Simulation summary

Calculations on Ti2GaO in P6_3/mmc with PBEsol+DMFT yield a maximum PM-phase persistent d-shell moment of 0.188 μB, an instantaneous d-shell moment (maximum over sites) of 1.603 μB and a quasiparticle mass enhancement 1/Z of 1.271.

Calculations on Ga4P2SbAs in Pm (superlattice with a 2 + 2 repeat) with r2SCAN meta-GGA yield a calculated density of 4.887 g cm⁻³, an average nearest-neighbor distance of 2.414 Å, a length of lattice vector a of 6.926 Å, a b of 3.999 Å, a cell parameter along the c axis of 13.19 Å and a ∠(a, c) of the conventional cell of 90.20 °.

With PET-OMAD-S (machine-learned potential), we obtain for TlSnBi in P3m1 an elastic stiffness coefficient c11 of 62.43 GPa, an elastic stiffness coefficient c12 of 43.70 GPa, an elastic stiffness coefficient c13 of 36.15 GPa, an elastic stiffness coefficient c33 of 68.88 GPa, an elastic stiffness coefficient c44 of -4.26 GPa and a maximum phonon frequency at Γ (simulation cell) of 88.45 1/cm.

Calculations on SnGeO4 in Cmmm with SevenNet-l3i5 (machine-learned potential) yield an E_form of -1.58 eV/atom.

Calculations on Cd2SiGeN4 in I-4 (superlattice with a 1 + 1 repeat) with LAK yield an electron effective mass m* of 0.23 m0.

With r2SCAN meta-GGA, we obtain for PdCu3 in I4/mmm an atomic volume of 12.4 Å^3/atom. As measured, PdCu3 (P4/mmm) has a volume of 12.50 Å³/atom (diffraction).

With DFT (PBEsol), we obtain for In3P2As in I-4m2 (remark: doubtful: the gap is so narrow that the bands may be inverted) an electron effective mass m* of 0.02 m0.

Calculations on GeSiC in I-4m2 with vdW-DF2 yield an E_form of 0.41 eV/atom.

With PBEsol+DMFT, we obtain for ScNbN2 in P63/mmc a maximum PM-phase persistent d-shell moment of 0.035 μB and an instantaneous d-shell moment (maximum over sites) of 1.573 μB.

With PET-OMat-S (machine-learned potential), we obtain for Ta4ReWCr2 in Pmm2 a Hill-averaged shear modulus G_H of 85.23 GPa, a Hill-averaged Young's modulus of 228.1 GPa, a maximum phonon frequency at Γ (simulation cell) of 260.9 1/cm, a Hill-averaged Poisson ratio of 0.338, a longitudinal sound speed in the polycrystalline material of 4.714 km s⁻¹ and an aggregate shear-wave velocity V_S of 2.332 km s⁻¹.

Calculations on NbMoW6 in Pmmm (superlattice with a 1 + 1 repeat) with r2SCAN meta-GGA yield an average distance d_avg from Mo to the 8 nearest atoms of 2.747 Å.

Calculations on YGaGe in P2/c (superlattice with a 2 + 2 repeat) with PET-OMAD-S (machine-learned potential) yield a bulk modulus B_0 of 71 GPa.